Calculated properties

DFT-PBE gives Mg2GeSnO6 (Cc) a volume of 13.2 Å³ per atom.
PET-OMat-S (machine-learned potential) predicts that Ga8N5P3 (P3m1) (remark: without LO-TO splitting) has a highest Γ-point phonon frequency of 630 cm-1.
BLYP gives W2MoN3 (Amm2) (+3% biaxial strain in the (010) plane) a near-Fermi-level density of states (DOS, window half-width ≈ 0.2 eV) of 0.635 states/eV per atom, a total energy per atom referenced to zero strain of 38.23 meV/atom and an average of the two in-plane principal stresses (tension taken as positive) of 17.69 GPa.
DFT-PBE gives TiO2 (P3_221) ((0001) in-plane biaxial strain of +2.4%) (remark: doubtful) a harmonic mean of the directional hole effective masses of 1.594 m_e. When unstrained TiO2 (anatase, I41/amd) is measured, the hole mass is 0.8 m_e.
DFT (LDA) predicts that Cu2GaAlO4 (P-3m1) (uniaxially strained by +1% along [11-20]) has a volume of 10.2 Å³ per atom.
DFT-PBE gives Ru5Rh (Pmm2) ((001) in-plane biaxial strain of +2%) an a of 2.777 Å, a b of 13.15 Å, a lattice parameter c of 4.664 Å, a mass density of 11.86 g/cm3, an average distance from each atom to its closest neighbor of 2.679 Å and a shortest bond length from Ru to its first coordination sphere of 2.663 Å.
PBE+D3(BJ) predicts that In2PBr (Pmn2_1) has an a of 3.857 Å, a b of 11.20 Å, a lattice parameter c of 5.477 Å, a mass density of 4.782 g/cm3, an average distance from each atom to its closest neighbor of 2.665 Å and a shortest bond length from Br to its first coordination sphere of 2.759 Å.
rSCAN predicts that L12 Pd3Fe (Pm-3m) has a net magnetic moment μ of 1.11 μB per atom. Experiment gives Pd3Fe (Pm-3m) a saturation moment per atom of 1.09 μB (experimental moment per formula unit).
GFN1-xTB (tight binding) predicts that Ge9SnSi2 (Cm) (uniaxially strained by +4.5% along [010]) has a volume of 24.8 Å³ per atom.
DFT-PBEsol gives C40 CrSi2 (uniaxially strained by -2.4% along [0001]) an electron effective mass m* of 0.83 m_e. In experiments on unstrained CrSi2 (C40, P6222), the electron mass is 12 m_e (density-of-states).
DFT-PBEsol gives ordered Sn0.5Ge0.5O2 (Cmmm) a volume of 10.8 Å³ per atom.
PET-MAD-S 1.6 (machine-learned potential) gives ordered Ge0.9375Si0.0625 (Pm) (under 2 GPa pressure) a volume of 22.1 Å³ per atom.
revPBE gives ordered PdGe0.5Si0.5 (P2_1/m) ((001) in-plane biaxial strain of +2.4%) a calculated electronic band gap of 0.00 eV.
DFT-PBE gives ordered W0.5Mo0.5N (P3m1) (uniaxially strained by +2.25% along [0001]) a calculated electronic band gap of 0.00 eV.
Tersoff (force field) predicts that ordered Si0.5Ge0.5 (Amm2) (+2.4% (100) biaxial strain, out-of-plane dimension fixed) has a total energy per atom referenced to zero strain of 15.51 meV/atom and an average of the two in-plane principal stresses (tension taken as positive) of 4.607 GPa.
DFT-r2SCAN gives a sheet of Ga4TeSe2S an electron effective mass m* of 0.25 m_e.
DFT-PBEsol gives LiFe6SnGe3 (R3m) ((0001) in-plane biaxial strain of -0.8%) an a of 5.013 Å, a lattice parameter c of 19.55 Å, a mass density of 7.946 g/cm3, an average distance from each atom to its closest neighbor of 2.439 Å, a shortest bond length from Fe to its first coordination sphere of 2.420 Å and a maximum distance from Fe to its first-shell neighbors of 3.097 Å.
DFT-r2SCAN predicts that WO3 (P-42_1m) has a volume of 14.0 Å³ per atom. Experiment gives WO3 (P21/c) a volume of 13.24 Å³/atom (diffraction).
DFT-PBE gives a 2D sheet of NbReS4 (biaxially strained in plane by +1.6%) a conduction band minimum below the vacuum level of 4.71 eV.
DFT-PBEsol gives Pt3B (Pnma) (cell parameters taken from Ni3B) a near-Fermi-level density of states (DOS, window half-width ≈ 0.4 eV) of 0.385 states/eV per atom.
GW (G₀W₀@PBE) predicts that Pb2HfZrO6 (R3m) has a calculated minimum direct band gap of 3.684 eV.
DFT-PBEsol gives Sr2CuTeO6 (I4/m) (+2.4% biaxial strain in the (001) plane) a volume of 12.6 Å³ per atom. Experimentally, unstrained Sr2CuTeO6 (I4/m) has a volume of 12.49 Å³/atom (diffraction).
DFT-PBE gives Hf3SnO8 (Pmm2) a maximum distance from Hf to its first-shell neighbors of 2.086 Å.
DFT-PBEsol gives spinel MgRh2O4 a volume of 11.2 Å³ per atom. Experimentally, it has a volume of 11.08 Å³/atom (diffraction).
revPBE gives Co3O4 (Fd-3m) a calculated electronic band gap of 0.29 eV.
DFT-PBEsol predicts that ScCd (Pm-3m) (cell parameters taken from ScPt) has an average distance from each atom to its closest neighbor of 2.825 Å and an average Cd-site bond length (8 nearest neighbors) of 2.825 Å.
DFT (LDA) predicts that LiIrGa2 (Fm-3m) has a bulk modulus B of 144 GPa.
DFT-r2SCAN gives VSnS4 (Cmmm) a near-Fermi-level density of states (DOS, window half-width ≈ 0.2 eV) of 0.301 states/eV per atom, an electron spin polarization in an energy window around E_F of 74.35 % and a maximum atom-resolved spin moment of 1.420 μB.
DFT-HSE06 gives GeSiO4 (Cmmm) a calculated electronic band gap of 5.44 eV.
optB88-vdW predicts that LiSnBi (F-43m) has a near-Fermi-level density of states (DOS, window half-width ≈ 0.2 eV) of 0.347 states/eV per atom and an avg. Fermi velocity v_F of 5.628 10⁵ m/s.
DFT-PBEsol predicts that A15 Nb3Pt (Pm-3n) (+1% uniaxial strain along [110]) has a mass density of 11.64 g/cm3, an average distance from each atom to its closest neighbor of 2.639 Å, a shortest bond length from Nb to its first coordination sphere of 2.560 Å, a maximum distance from Nb to its first-shell neighbors of 3.165 Å and a strain averaged over the two transverse directions of -0.339 %. Experimentally, unstrained Nb3Pt (Pm-3n) has a density of 11.5 g/cm³.
PBEsol+D3(BJ) predicts that SnSSe (P3m1) (P3m1 atomic arrangement with 40% mixed pairs) (remark: doubtful: it includes the strain energy of another functional's geometry) has a ΔE_f of -0.46 eV atom⁻¹.